| crystal | symmetry | lab value | theory | remark | result |
|---|---|---|---|---|---|
| C34H30N4S2 | P-1, No. 2 | volume = 10.35 Å³/atom (293 K, diffraction) | LDA | - | volume 8.8 Å3/atom |
| ScYSe3 | P21/m | - | r²SCAN | doubtful | conduction-band effective mass 0.88 m_0 |
| Mn2Pd5Sb | I4/mmm, No. 139 | - | HSE06 | not the ground state | D(E) averaged from about 0.2 eV below to about 0.2 eV above EF 0.275 states/eV per atom; near-EF spin polarization 12.10 %; maximum spin magnetic moment on a single atom 4.351 Bohr magnetons |
| HgLi2SiS3Se | Cm, No. 8 | - | HSE06 | - | calculated VBM–CBM gap 2.63 eV |